1. GaAlP₂ [R3m, rhombohedral]: PET-OMat-S (machine-learned potential) (remark: without LO-TO splitting) top zone-centre optical mode 428 cm^-1
2. CaFCl [P6₃/mmc, hexagonal], uniaxial strain ∥ [11̄00]: -0.75%: DFT (PBE) calculated Eg 5.5 eV
3. Ag₂PbGeS₄ [Ama2, orthorhombic]: DFT (PBEsol) enthalpy of formation -0.3 eV per atom [measured: Ag2PbGeS4 (phase not stated): formation enthalpy = -303.6 kJ/mol (298 K, saturated solid solution based on the compound, extrapolated from 240-290 C, EMF)]
4. dipotassium sodium aluminum hexafluoride [Fm3̄m, cubic], +0.75% equibiaxial strain in (111): DFT (PBE) lowest zone-center optical phonon frequency (negative if imaginary) 37.69 cm^-1, average high-frequency dielectric constant 1.961, polarization-averaged long-wavelength refractive index 1.400, refractive index difference ne − no 0.000 [measured: unstrained K2NaAlF6 (elpasolite, Fm-3m): refractive index = 1.376 (at 589 nm)]
5. potassium zinc trifluoride fluoroperovskite, uniaxial strain ∥ [001]: -1.6%: DFT (PBE) low-frequency dielectric constant 11 [measured: unstrained KZnF3 (Pm-3m): static permittivity = 8.85]
6. MgCd2Zn2S5 [R3m]: WC enthalpy of formation -0.9 eV per atom
7. TiGe2TaO6 [P4/mmm]: LAK density of electronic states g(E) within roughly 0.2 eV on either side of the Fermi level 0.264 states/eV per atom
8. Ba2CaAs2 [Cmc21], +3.6% biaxial strain in the (001) plane: DFT (PBEsol) volume 36 Å^3/atom
9. Sr₂ZrRuO₆ [I4/m, tetragonal], -4.5% equibiaxial strain in (001): r2SCAN+rVV10 magnetic moment 0.2 μB/atom
10. WMo2VTe8 [Pm], -0.5% biaxial strain in the (001) plane: PBE+D3(BJ) distance from Te to its farthest first-shell neighbor 2.806 Å, strain component in the direction normal to (001) 0.402 %
11. NaLi₃H₈N₄ [C2, monoclinic], P = 3 GPa: r2SCAN meta-GGA (remark: without LO-TO splitting) top zone-centre optical mode 3516 cm^-1
12. La₃YO₆ [R3̄, rhombohedral]: SCAN calculated Eg 4.3 eV
13. In2PAs [P-4m2], at 4 GPa: DFT-LDA lowest zone-center optical phonon frequency (negative if imaginary) 48.05 cm^-1
14. Y2Pt2BiSb [R3m]: PET-OMat-S (machine-learned potential) lowest zone-center optical phonon frequency (negative if imaginary) 61.39 cm^-1
15. La2FeAlO6 [P4/mmm]: PET-OMat-S (machine-learned potential) modulus of rigidity (Hill average) 108.9 GPa, Hill-averaged Young's modulus 254.3 GPa, elastic constant C11 253.6 GPa, elastic constant C12 64.99 GPa, elastic constant C13 60.45 GPa, elastic constant C33 270.3 GPa
16. L12 NbRu₃, -0.8% equibiaxial strain in (001): DFT (PBEsol) density of electronic states g(E) within roughly 0.2 eV on either side of the Fermi level 1.082 states/eV per atom, mean carrier speed at the Fermi energy 4.974 10⁵ m/s, strain energy per atom 2.246 meV atom⁻¹, ⟨σ∥⟩ (tension positive) -3.132 GPa
17. WSSe [Cm], -0.8% biaxial strain in the (100) plane: GFN1-xTB (tight binding) harmonic mean of the directional hole effective masses 0.773 m₀, strain energy per atom 1.576 meV atom⁻¹, ⟨σ∥⟩ (tension positive) -1.796 GPa
18. PtNiSi [I4̄m2, tetragonal], fixed PtPdSi cell: DFT (PBEsol) calculated Eg 0.0 eV [measured: unstrained PtNiSi (P-62m): band gap = 0 eV (metallic, no gap)]
19. SrAg4As2 [R-3m]: SCAN (remark: doubtful: it includes the strain energy of another functional's geometry) enthalpy of formation -0.4 eV per atom
20. zincblende scandium(III) nitride: B3LYP calculated lowest direct bandgap 4.056 eV [measured: ScN (rock-salt, Fm-3m): smallest direct gap = 2.1 eV]
21. cubic boron monophosphide: DFT (PBE) volume 12 Å^3/atom [measured: volume = 11.77 Å³/atom (diffraction)]
22. Sc4CdSnC2 [P-6m2]: SevenNet-l3i5 (machine-learned potential) elastic constant C44 43.14 GPa
23. Ta4VN5 [P-6m2]: DFT (PBE) density of electronic states g(E) within roughly 0.2 eV on either side of the Fermi level 0.066 states/eV per atom
24. NaTlSn₂As₄ [I4̄, tetragonal], P = 3 GPa: DFT (PBE) cell length a 6.258 Å, cell length c 11.84 Å, ρ_calc 5.477 g/cm3, mean nearest-neighbour (NN) spacing 2.634 Å, avg. NN distance at the Na site (4 neighbors) 2.682 Å